Calculated properties

GGA-PBE run on AlLaO6ScY in R3, under biaxial strain of +2.4% in the (10-10) plane, other dimensions fixed finished: computed Eg (direct) = 4.416 eV
rev-vdW-DF2 run on Nb2WMoS8 in Pmm2 finished: E_f = -1.10 eV per atom
GGA-PBEsol run on MoN4W2Zr in P2/m, biaxially strained by -2% in the (001) plane finished: average volume per atom = 10.0 Å³/atom
GGA-PBEsol run on MoN2Zr in P-6m2 finished: E_f = -1.11 eV per atom
AM05 run on MgZn in Pm-3m, lattice fixed to that of AgZn finished: electronic DOS in a window of about ±0.2 eV centered on the Fermi energy = 0.293 states/eV per atom, average vF = 12.62 10⁵ m/s
rVV10 run on Hg3S2Te in C2, +3.6% biaxial strain in the (100) plane finished: average volume per atom = 29.1 Å³/atom
GGA-PBEsol run on Y3Sc2BN6 in P3m1 (remark: doubtful: it includes the strain energy of another functional's geometry) finished: E_f = -1.27 eV per atom
rigid-ion Morse (force field) run on GeO4Si in I41md, +1% [001] uniaxial strain (remark: without LO-TO splitting) finished: maximum zone-center phonon frequency (no LO-TO splitting) = 1020 cm⁻¹
r2SCAN+rVV10 run on MgO2Sn in P4/nmm finished: E_f = -1.98 eV per atom
GGA-PBEsol run on AsIn6Sb5 in Pm finished: E_f = -0.09 eV per atom
rev-vdW-DF2 run on CrSe4W in P-6m2, strained +4.5% in shear between [1-100] and [0001] finished: strain energy = 1.855 meV per atom, shear component of the stress tensor = 0.625 GPa
GGA-PBEsol run on Cu4ClI3 in Cm finished: me* = 0.17 m0
MACE-MPA-0 (machine-learned potential) run on HfSi2Ta in Pmmm finished: minimum optical phonon frequency ω_min at the Γ point (imaginary modes negative) = -92.19 cm⁻¹
optB88-vdW run on Mo2S3Te5W2 in Pm, -1.5% [100] uniaxial strain finished: average volume per atom = 24.1 Å³/atom
GLLB-SC run on CdTe2Zn in P3m1, -0.75% [11-20] uniaxial strain finished: computed band-gap energy = 1.20 eV
SevenNet-0 (machine-learned potential) run on AlCuNiRu in P4mm, +1% [001] uniaxial strain (remark: doubtful: it relaxed to a cell whose proportions differ from the given one's by over 8%) finished: average volume per atom = 12.6 Å³/atom
GGA-PBE run on Hf2YZr in P-6m2, at 1.5 GPa finished: electronic DOS in a window of about ±0.2 eV centered on the Fermi energy = 0.896 states/eV per atom, average vF = 2.714 10⁵ m/s
r²SCAN run on Cu6SeS5 in Cm, -2.4% biaxial strain in the (010) plane, other dimensions held finished: electronic DOS in a window of about ±0.4 eV centered on the Fermi energy = 0.326 states/eV per atom, average in-plane normal stress (+ tensile, − compressive) = -5.058 GPa
r²SCAN run on CdO10W4Zn in Amm2 finished: mass density = 8.025 g/cc, mean distance to the closest neighbouring atom = 1.932 angstrom, lattice parameter a = 10.74 angstrom, b lattice parameter = 3.474 angstrom, c-axis lattice parameter = 11.90 angstrom, average W-site bond length (6 nearest neighbors) = 2.124 angstrom
GGA-PBEsol run on AgBa2Sb in Fm-3m, biaxially strained by -1.5% in the (001) plane finished: strain energy = 3.234 meV per atom, average in-plane normal stress (+ tensile, − compressive) = -0.995 GPa
EAM (force field) run on B33 NiTi (remark: doubtful: it relaxed to a cell whose proportions differ from the given one's by over 8%) finished: average volume per atom = 14.2 Å³/atom [observed: NiTi (P21/m): volume = 13.64 Å³/atom (diffraction)]
r²SCAN run on Ta4NbN5 in P-6m2 finished: C33 = 853.1 GPa, C44 = 245.9 GPa, Voigt-Reuss-Hill Poisson ratio ν_VRH = 0.211, longitudinal acoustic velocity (polycrystalline average) = 7.131 km s⁻¹, polycrystalline transverse sound velocity = 4.317 km s⁻¹, θD from the mean sound velocity = 642.9 K
BLYP run on MoNbS4, isolated sheet finished: work function Φ = 5.77 eV
MACE-MPA-0 (machine-learned potential) run on C2HfSi in P3m1 (remark: doubtful: it relaxed to a cell whose proportions differ from the given one's by over 8%; without LO-TO splitting) finished: maximum zone-center phonon frequency (no LO-TO splitting) = 638 cm⁻¹
GGA-PBE run on rock-salt TiB in Fm-3m finished: electronic DOS in a window of about ±0.2 eV centered on the Fermi energy = 0.594 states/eV per atom, average vF = 5.808 10⁵ m/s
PBE+D3(BJ) run on CdMgTe4Zn2 in Cm finished: hole conductivity effective mass (directional harmonic mean) = 0.229 m0
vdW-DF-cx run on CN2Nb2W in Imm2 (remark: doubtful: it includes the strain energy of another functional's geometry) finished: E_f = -1.08 eV per atom
LDA run on C8Si7Ti in P3m1, biaxially strained by -3% in the (0001) plane finished: hole conductivity effective mass (directional harmonic mean) = 0.855 m0, strain energy = 36.23 meV per atom, average in-plane normal stress (+ tensile, − compressive) = -19.19 GPa
GGA-PBEsol run on Ga3SbN4 in P-43m finished: average volume per atom = 13.0 Å³/atom
HSE06@PBE run on Mo3S3Se5W in P3m1 finished: computed Eg (direct) = 2.077 eV
GGA-PBEsol run on Rb2Ag2SiGeO6 in C2 finished: me* = 0.42 m0
revTPSS run on ZrSeTe in P-6m2 (remark: doubtful) finished: electronic DOS in a window of about ±0.2 eV centered on the Fermi energy = 0.415 states/eV per atom